Experimentally, CuInS2 (roquesite, I-42d) has a hole mass of 1.3 m_e (Hall effect). r2SCAN+D4 gives CuInS2 in P63/mmc (remark: doubtful) a directional harmonic mean hole mass ⟨1/mh*⟩⁻¹ of 0.769 m0.
LDA gives CdSCl in P2_1/m (remark: doubtful: it includes the strain energy of another functional's geometry) an E_form of -0.79 eV atom⁻¹.
PBE+U predicts that AgMnTiO4 in Pnma has a mean atomic volume of 12.4 Å³/atom.
MACE-MPA-0 (machine-learned potential) gives SnSi5C6 in P3m1 (+4.5% uniaxial strain along [0001]) a mean atomic volume of 11.8 Å³/atom.
HSE06@PBE gives CsLuC2O6 in C2/c (+1% uniaxial strain along [100]) a calculated energy band gap of 6.55 eV.
PBE predicts that ordered In0.25Ga0.75N in Pm (-1% uniaxial strain along [010]) has an electron effective mass m* of 0.10 m0.
PBEsol gives In3AsSb2 in Imm2 (at 4 GPa) a d_max from As to its first coordination shell of 2.612 Å and a ΔV/V of -6.992 %.
PET-OMAD-S (machine-learned potential) predicts that MoZr2N3 in P-3m1 has a lowest optical phonon frequency at Γ (imaginary shown as negative) of 144.1 cm⁻¹.
PBE gives IrCoRuSi6 in P3m1 a ρ of 6.626 g cm⁻³, an avg. NN distance rNN of 2.371 Å, a unit-cell parameter a of 3.821 Å, a length of lattice vector c of 10.32 Å and a mean Ir-site bond distance (CN = 8) of 2.479 Å.
MACE-MPA-0+D3(BJ) (machine-learned potential) gives γ-germanium nitride in Fd-3m a mean atomic volume of 10.1 Å³/atom.
Experiment gives CsBiF6 (R-3) a volume of 18.78 Å³/atom (diffraction). PET-OMAD-S (machine-learned potential) predicts that cesium hexafluorobismuthate in R-3 has a mean atomic volume of 19.5 Å³/atom.
HSE06@PBE predicts that cubic perovskite cesium cadmium fluoride in Pm-3m (+2% biaxial strain in the (111) plane) has a calculated energy band gap of 5.17 eV.